First-principles data

formula	symmetry	case	functional	remark	result	lab value
C28H16N2	C2/c	-	r2SCAN+D3(BJ)-ATM	doubtful	electron effective mass m* 4.60 m0	-
Ag4HgGe2S7	Cc	-	DFT (PBEsol)	doubtful	harmonic average of the effective mass of holes over crystal directions 0.290 m0	-
In4NAs2Sb	R3m	ε = -3% along [0001], all other strain components zero	DFT (r2SCAN)	-	avg. NN distance rNN 2.464 Å; shortest Sb–neighbor distance in the first coordination shell 2.715 Å; first-shell Sb bond distance (max.) 2.775 Å	-
Mg6Se5S	P-62m	-	MACE-MPA-0 (machine-learned potential)	-	C44 25.07 GPa; Hill-averaged Poisson ratio 0.277; polycrystalline P-wave velocity 5.247 km/s; transverse sound velocity vt of the polycrystalline aggregate 2.914 km/s; elastic-constant Debye temperature TD 352.6 K	-
GaIn3N2Sb2	Pm	ε = +2.4% along [001], all other strain components zero	hybrid DFT (HSE06)	-	computed band gap 0.00 eV	-
C18H10Cl2Sb2O4	P21/c	-	rVV10	-	density of states N(E) averaged over approximately EF ± 0.4 eV 0.061 states/eV per atom; VRH shear modulus G 7.79 GPa; Hill-averaged Young's modulus 20.25 GPa; Hill-averaged Poisson ratio 0.300	-
B4NP2As	P3m1	-	WC	-	atomic volume 10.9 Å³ per atom	-
CaCd2S3	C2/m	in the unit cell of CaMg2S3	WC	-	harmonic average of the effective mass of holes over crystal directions 0.440 m0	-
CrCu2ZnN	P4/mmm	-	PBEsol+SOC	-	density of states N(E) averaged over approximately EF ± 0.2 eV 0.503 states/eV per atom; largest atomic spin magnetic moment 1.410 μB; maximum absolute site-resolved orbital moment m_orb 0.011 μB	-
K2MnBr4	I4/mmm	-	hybrid DFT (HSE06)	not the ground state	VRH shear modulus G 8.09 GPa; Hill-averaged Young's modulus 21.16 GPa; C11 33.79 GPa; C12 7.92 GPa; C13 12.11 GPa; C33 34.09 GPa	-
C6H4BrNO	P21	-	r2SCAN+D4	-	harmonic average of the effective mass of holes over crystal directions 3.753 m0	-
K2PdHg2Cl8	C2/m	-	hybrid DFT (HSE06)	-	atomic volume 29.3 Å³ per atom	-
CsCl-type plutonium monotelluride	-	-	mBEEF	-	formation energy from the elements -1.28 eV per atom	-
WAu3	Pmmn	ε = +1.5% along [010], all other strain components zero	OFR2	-	computed band gap 0.00 eV	-
SrCaBi4O8	Cm	-	DFT-LDA	-	electron effective mass m* 0.46 m0	-
Au4AgCuAl2	R-3m	applied [11-20]–[1-100] shear of +6.75%	DFT (PBEsol)	-	density of states N(E) averaged over approximately EF ± 0.2 eV 0.259 states/eV per atom; strain energy Es 9.875 meV per atom; shear stress σs 2.822 GPa	-
C2H3AuClN	P21/m	at p = 0.5 GPa	optB88-vdW	doubtful	electron effective mass m* 1.06 m0	-
Pd2PtNi9	P4/mmm	-	LDA (VWN)	-	total magnetic moment per atom 0.55 Bohr magnetons per atom	-
Ge5Si7C4	Pm	under uniaxial strain of +1% in the [001] direction	DFT (PBEsol)	-	density of states N(E) averaged over approximately EF ± 0.4 eV 0.122 states/eV per atom; strain energy Es 0.708 meV per atom; axial stress under uniaxial loading (tensile positive) 1.541 GPa	-
β-Zr	Im-3m	-	PET-MAD-S 1.6 (machine-learned potential)	-	atomic volume 23.2 Å³ per atom	volume 23.72 Å³/atom (diffraction)
RhPtNiGa	F-43m	-	PET-OMat-S (machine-learned potential)	-	VRH shear modulus G 34.37 GPa; Hill-averaged Young's modulus 97.40 GPa; C11 197.1 GPa; C12 194.9 GPa; C44 109.4 GPa; Hill-averaged Poisson ratio 0.417	-
V6CrGe	Pm-3	at p = 3 GPa	DFT (r2SCAN)	-	lattice constant a 4.685 Å; calculated density 6.948 g/cm3; avg. NN distance rNN 2.356 Å; shortest Cr–neighbor distance in the first coordination shell 2.603 Å; first-shell Cr bond distance (max.) 2.603 Å; (V − V0)/V0 -1.404 %	-
Al4B2N2As3P	P1	-	DFT (r2SCAN)	-	strong-absorption onset (α = 10 μm⁻¹) 2.799 eV; power reflection coefficient at 589 nm 28.76 %; RI at 589 nm 3.309; k (589 nm) 0.106; RI at 193 nm 2.240; k (193 nm) 2.655	-
InAl3AsSb3	P3m1	-	PET-OMat-S (machine-learned potential)	-	VRH shear modulus G 26.40 GPa; Hill-averaged Young's modulus 66.99 GPa; C11 85.84 GPa; C12 33.09 GPa; C13 24.27 GPa; C33 99.24 GPa	-